Task: estimate the DFT-PBEsol result for HfZr₂NbO₈ (space group No. 166).
Answer: mass per unit volume 7.609 g/cm^3, average nearest-neighbor distance 2.162 angstrom, unit-cell edge length a 3.555 angstrom, c 34.81 angstrom and average Nb-site bond length (8 nearest neighbors) 2.150 angstrom

Q: What does PBE+U give for Ba3MnO4F (space group C2/c)?
A: The largest local magnetic moment (spin contribution) is 3.730 Bohr magnetons.

Q: What does PET-MAD-S 1.6 (machine-learned potential) give for Sn3GeTe4 (space group R3m) (-3.6% uniaxial strain along [11-20])?
A: The mean atomic volume is 31.9 Å^3/atom.

Task: estimate the HSE06@PBE result for AlBN₂ (space group No. 38).
Answer: calculated minimum direct band gap 4.171 eV

Q: What does Tersoff (force field) give for 4H-Ge (biaxially strained by +4.5% in the (0001) plane)?
A: The mean atomic volume is 24.3 Å^3/atom.
Measurements on unstrained Ge (Fd-3m) find a volume of 22.64 Å³/atom (298 K, diffraction).

Q: What does DFT-PBE give for Sc2InAlN4 (space group R-3m) (R-3m order with 40% unlike pairs)?
A: The mean atomic volume is 11.2 Å^3/atom.

Q: What does PW91 give for TaTiN₂ (space group No. 44)?
A: The mean atomic volume is 10.4 Å^3/atom.

Q: What does PET-OMat-S (machine-learned potential) give for In₆N₅P (space group No. 8)?
A: The mean atomic volume is 17.6 Å^3/atom.